formula; symmetry; system; functional; result; experimental value
ZnFe2V3O11; P-1; -; r2SCAN+U; "ratio of bulk to shear moduli (K/G) 2.62; compressional wave velocity 6.17 km/s; shear-wave speed c_s 3.10 km/s; average acoustic velocity 3.48 km/s; Debye temperature T_D 449 K; minimal lattice thermal conductivity (k_min) 1.3 W/(m K)"; -
Mn5FeRh6; Immm; -; r2SCAN; D(E_F) 0.50 per eV per atom; -
TaPd3Au; C2/m; -; r2SCAN; "d_NN(Ta–Pd) 2.67 Å; d_NN(Pd–Au) 2.73 Å"; -
Ca4Ag2Au; R-3m; -; r2SCAN; "electric field gradient V_zz at Ag -1.34 ×10²¹ V/m²; (V_xx − V_yy)/V_zz at the Ag site 0.00"; -
half-Heusler HfCoSb; -; -; r2SCAN; "E above hull 0.0 meV atom⁻¹; atomisation energy per atom 5.24 eV/atom; mass density 10.89 g/cm³; SOC-corrected formation energy -0.690 eV/atom"; -
Y5AgAl2; I4/mcm; -; r2SCAN; "real permittivity ε′ at 633 nm -8.2; imaginary relative permittivity (2nk) at 633 nm 9.9"; -
PbO; Aem2; -; r2SCAN+rVV10 shifted to the HSE06 gap; "index of refraction along a at a wavelength of 589 nm 2.63; n_b(589 nm) 2.87; refractive index along the c axis at 589 nm 2.79"; "PbO (P4/nmm): refractive index = 2.535 (at 671 nm, along c); PbO (litharge, P4/nmm): refractive index = 2.65 (single crystal, at 589 nm, in the basal plane)"
Ca4AgO5; I4/m; -; HSE06; calculated band gap 0.0 eV; -
Li2Mg8Ni; C2/m; -; r2SCAN; "L* 91; CIE a* -1; b* 0.00; chroma C* 1"; -
Ba4PtAs; I4/mcm; -; r2SCAN; "electric field gradient V_zz at Ba 4.23 ×10²¹ V/m²; (V_xx − V_yy)/V_zz at the Ba site 0.55; unsigned quadrupole coupling constant (QCC) of Ba 24.1 MHz; highest-frequency Ba NQR line 12.7 MHz; electric field gradient V_zz at As -0.52 ×10²¹ V/m²; (V_xx − V_yy)/V_zz at the As site 0.00"; -
La2AgC; Cmcm; -; r2SCAN; centre of gravity of the occupied C 2p states with respect to the Fermi energy -1.61 eV; -
CaMnCuGe2; I-4m2; -; r2SCAN; "unsigned quadrupole coupling constant (QCC) of Mn 5.68 MHz; highest-frequency Mn NQR line 1.70 MHz; electric field gradient V_zz at Cu 0.32 ×10²¹ V/m²; (V_xx − V_yy)/V_zz at the Cu site 0.00; unsigned quadrupole coupling constant (QCC) of Cu 1.71 MHz; highest-frequency Cu NQR line 0.855 MHz"; -
Ho5Sb3; P63/mcm; -; r2SCAN+rVV10; total spin moment without the 4f contribution (with SOC) 1.12 μB per formula unit; -
Na2CaP2S6·8H2O; C2/c; -; r2SCAN+rVV10; "elastic constant C44 15.1 GPa; elastic constant C55 18.3 GPa; elastic constant C66 9.4 GPa; elastic constant C15 -7.2 GPa; elastic constant C25 1.3 GPa; elastic constant C35 7.3 GPa"; -
La8Cu2Au; C2/m; -; r2SCAN; "La 5d contribution to N(E_F) in states per eV per La atom 0.78; La 4f contribution to N(E_F) in states per eV per La atom 0.097; Cu 3d contribution to N(E_F) in states per eV per Cu atom 0.076; Au 5d contribution to N(E_F) in states per eV per Au atom 0.088"; -
Fr6BaF8; Fm-3m; -; r2SCAN; "E above hull 32 meV atom⁻¹; mass density 5.84 g/cm³; SOC-corrected formation energy -3.015 eV/atom"; -
Y8Au3Te4Se; R-3m; -; r2SCAN+rVV10; "dip position in the reflection spectrum 630 nm; dip reflectance 25 %"; -
InGa6Sn2; C2/m; -; r2SCAN; D(E_F) 0.36 per eV per atom; -
AgBi; P21/m; -; r2SCAN+rVV10; "R(450 nm) 62 %; R(550 nm) 67 %; R(633 nm) 68 %; R(650 nm) 69 %"; -
Ca2B8O15; P-1; -; r2SCAN; "opposite-spin valence band edge below the VBM 0.11 eV; onset of opposite-spin states above the bottom of the conduction band 3.16 eV"; -
La3Mn2N5; Immm; -; r2SCAN; "nitrogen 2p occupation number per atom 4.1; centre of gravity of the occupied N 2p states with respect to the Fermi energy -2.29 eV"; -
ZnMn3O10; P1; -; r2SCAN+U+rVV10; "mean Bader charge on zinc atoms 1.36 e; mean Bader charge on manganese atoms 2.00 e; mean Bader charge on oxygen atoms -0.74 e"; -
CaSn2O5; P-1; Sn-119 Moessbauer spectrometry; r2SCAN; mean IS (vs. CaSnO3 or SnO2) 0.19 mm/s; -
BaZn2In; R3m; -; r2SCAN; "free-carrier plasma frequency 4.44 eV; √⟨v_F²⟩ 5.52 ×10⁵ m/s; λ × ρ_0 17.3 ×10⁻¹⁶ Ω m²; minimum plasma frequency 2.75 eV; max. plasma freq. 5.08 eV; ρ × λ (best axis) 14.2 ×10⁻¹⁶ Ω m²"; -